First-principles data

Compound & Space group & Theory & Result & experimental value \\
\hline
TlCs$_{3}$Cl$_{4}$ & Pm$\bar{3}$m, no. 221 & DFT-r2SCAN & mean electron effective mass 0.85 m_e & - \\
YTiO3F & C2/m & DFT-r2SCAN & volume 13.6 Å³/atom & - \\
KNi2In9 & P6/mmm & DFT-PBEsol & density 7.01 g/cm³; states at Fermi level 0.33 per eV per atom & - \\
defect chalcopyrite Ga$_{2}$HgSe$_{4}$ & - & HSE06 with spin-orbit coupling & calculated band gap 1.75 eV & band gap = 1.95 eV \\
YCsBr$_{3}$ & P6$_{3}$/mmc, no. 194 & r²SCAN+rVV10 & formation energy -1.97 eV/atom & - \\
InTlPd$_{4}$Na$_{2}$ & P4/mmm, no. 123 & r²SCAN, quasi-harmonic to first order & mean linear thermal expansion at 300 K by r2SCAN 20.6 10⁻⁶/K; mean Grüneisen parameter at 300 K by r2SCAN 2.37; thermal pressure coefficient at 300 K by r2SCAN 5.44 MPa/K & - \\
Ba$_{4}$TlS$_{5}$ & I4/m, no. 87 & DFT-r2SCAN & density 4.76 g/cm³; energy above competing phases 71 meV/atom; cohesive energy 4.45 eV/atom; states at Fermi level 0.40 per eV per atom & - \\
K2Pb7 & P-3m1 & DFT-PBEsol & logarithmic mean energy of the phonons that couple 2.9 meV; London penetration depth without defects 85 nm; coherence length without defects 90 nm; spread of the superconducting gap over the Fermi surface 19 %; product of λ and the phonons' mean square energy 30 meV² & - \\